Computed values

| compound | space group | measured | theory | computed electronic band gap [eV] |
|---|---|---|---|---|
| RuSi4P4 | P1 | optical gap 1.9 eV (at an unstated temperature, by diffuse reflectance) | an optimally tuned hybrid with spin-orbit coupling | 1.84 |
| LiSrAs | Pnma | - | HSE06 | 1.71 |
| LaIO4 | C2221 | - | r2SCAN+rVV10 | 3.85 |
| KY(SeO3)2 | Pnma | - | r2SCAN | 4.74 |
| Li2AlReO6 | R3 | - | HSE06 | 3.45 |
| CsBr3Cl2 | P63/mmc | - | r2SCAN+rVV10 | 1.35 |
| Na2TiO3 | Fddd | - | r2SCAN+rVV10 | 3.50 |
| Li2SnTeO6 | Pnn2 | band gap 4.0 eV | DD-r2SCANH with spin-orbit coupling | 5.69 |
| CaF2 | Fm-3m | band gap 12.0 eV | HSE06 | 9.35 |
| Sc2(SeO3)3·3H2O | R3c | - | G0W0 with spin-orbit coupling | 7.82 |
| Rb(AsF3)(BF4) | P-1 | - | HSE06 | 7.73 |
| KInBr2 | Pmmn | - | HSE06 | 3.20 |